Computed values

Compound	Symmetry	experiment	Functional	Maximum local magnetic moment [Bohr magnetons]	Magnetization [T]	Energy advantage of parallel spin alignment over the best alternative arrangement [meV per magnetic atom]
Ni3TeO6	R3	ordered moment = 1.93 μB (for Ni, 1.5 K, neutron powder diffraction)	r2SCAN+U	1.70	0.00	-11